DFT results

Q: What does PBEsol give for Cd2BrCl5 (C2)?
A: The polycrystalline shear modulus in the Voigt-Reuss-Hill approximation is 1.35 GPa, the isotropic Young's modulus in the Voigt–Reuss–Hill (VRH) scheme is 3.33 GPa, the maximum zone-centre phonon frequency ω_max of the modelled cell is 276.8 1/cm, the ΔH_mix relative to CdBr3 (C2) and CdCl3 (C2) is -41.92 meV/atom, the Poisson's ratio (Voigt–Reuss–Hill average) is 0.238 and the polycrystalline longitudinal sound velocity is 1.143 km s⁻¹.

In the lab, Ta2O5 (Amm2) at ambient pressure shows a band gap of 4.0 eV (powder, diffuse reflectance).
Task: estimate the B1WC result for Ta2O5 (C2/m) (at 6 GPa).
Answer: theoretical lowest direct band-gap energy E_dir 3.438 eV

Q: What does PBEsol give for Sr2Cr2OS2F2 (I4/mmm) (at 12 GPa)?
A: The volume is 13.2 A^3/atom.

Measurements on unstrained CuBS2 (I-42d) find a band gap of 3.61 eV (powder, UV-Vis diffuse reflectance).
Task: estimate the HISS result for chalcopyrite CuBS2 (-1% uniaxial strain along [110]).
Answer: theoretical lowest direct band-gap energy E_dir 3.277 eV

Task: estimate the r2SCAN+D4 result for Au2AlBSe4 (I-4).
Answer: volume 21.3 A^3/atom

Task: estimate the HSE12 result for LiCuInAlTe4 (I-4).
Answer: theoretical energy band gap 2.46 eV

Task: estimate the M08-HX result for BiScSb2S6 (R3m).
Answer: theoretical lowest direct band-gap energy E_dir 3.352 eV

Q: What does PET-OMAD-S (machine-learned potential) give for ordered In0.8Ga0.2P0.6Sb0.4 (R3m)?
A: The volume is 27.7 A^3/atom.

Task: estimate the AM05 result for Hg3NBr3 (Pm).
Answer: enthalpy of formation -0.21 eV atom⁻¹

Task: estimate the r2SCAN+D4 result for RbMg4Sb3 (R-3m).
Answer: enthalpy of formation -0.59 eV atom⁻¹

In experiments on unstrained YVO4 (I41/amd), the band gap is 3.5 eV.
Q: What does HSEsol give for YVO4 (I41/amd) (+1.5% uniaxial strain along [001])?
A: The theoretical lowest direct band-gap energy E_dir is 4.326 eV.

Task: estimate the r2SCAN result for Sc3CuO (Pm-3m).
Answer: enthalpy of formation -1.39 eV atom⁻¹

Q: What does PBE0-1/3 give for ordered Cd0.2Hg0.4Zn0.4Te (R3m) (on the lattice of MgHg2Zn2Te5)?
A: The theoretical lowest direct band-gap energy E_dir is 2.064 eV.

In the lab, Li2HfO3 (monoclinic, C2/c) shows a formation enthalpy of -1774 kJ/mol, or -3.0644 eV/atom (298 K).
Q: What does PBEsol give for Li2HfO3 (C2/m)?
A: The enthalpy of formation is -2.80 eV atom⁻¹.

Task: estimate the rVV10 result for NiGa2S4 (C2/m) (-4.5% uniaxial strain along [010], other dimensions held).
Answer: net magnetization 0.00 μB/atom

Task: estimate the LDA result for thiogallate-type CdAl2S4 (remark: doubtful).
Answer: orientationally averaged effective hole mass (harmonic average) 0.600 m_0